Calculated properties

| compound | space group | case | observed | functional | calculated energy band gap [eV] |
|---|---|---|---|---|---|
| wurtzite beryllium telluride | - | - | BeTe (zincblende, F-43m): band gap 2.7 eV | HSE06@PBE | 2.82 |
| NaNCO | R3m | - | - | WC | 4.53 |
| RuO2 | P42/mnm | at 3 GPa | RuO2 (rutile, P42/mnm) at ambient pressure: band gap 0 eV (metallic, no gap) | PBE | 0.00 |
| B32 lithium aluminide | - | -3% [111] uniaxial strain | unstrained LiAl (NaTl type, Fd-3m): band gap 0 eV (metallic, no gap) | PW91 | 0.00 |
| ZrSiC2 | R3m | at 5 GPa | - | PBE0@PBE | 2.41 |
| lead dichloride (PbCl2) | Fm-3m | constrained to the BaCl2 lattice | PbCl2 (Pnma): band gap 4.86 eV (probably a direct gap, at an unstated temperature, from optical spectra, on microcrystals embedded in NaCl) | HSE06@PBE | 4.41 |
| zinc-blende CdTe | F-43m | -2% uniaxial strain along [111] | unstrained CdTe (sphalerite, F-43m): band gap 1.5 eV (at Γ) | PBE0 | 2.07 |
| InGaAlP3 | Imm2 | - | - | HSE06@PBE | 2.25 |
| boron nitride (BN) | F-43m | - | band gap 6.0 eV (cubic) | HSE06@PBE | 5.87 |
| rutile tin(IV) oxide | P4_2/mnm | - | band gap 3.5 eV (rutile) | HSE06@PBE | 2.73 |
| Y2C | R-3m | -3% biaxial strain in the (0001) plane | unstrained Y2C (R-3m): band gap 0 eV (metallic, no gap) | r2SCAN | 0.00 |
| hcp Re | P63/mmc | +2.4% biaxial strain in the (0001) plane | unstrained Re (P63/mmc): band gap 0 eV (a metal, no gap) | PBEsol | 0.00 |
| wurtzite cadmium(II) sulfide | - | - | band gap 2.41 eV (wurtzite, 300 K) | GW (G0W0@PBEsol) | 1.98 |
| ordered Ba0.75Sr0.25F2 | Pm-3m | - | - | GLLB-SC | 12.06 |
| alpha-elemental tin | Fd-3m | +2.25% equibiaxial strain in (110) | unstrained Sn (Fd-3m): band gap 0 eV (at an unstated temperature) | PBE | 0.00 |
| Cs3Sb | P63/mmc | - | Cs3Sb (cubic, approximately NaTl type): band gap 1.6 eV (p-type) | HSE06@PBE | 0.57 |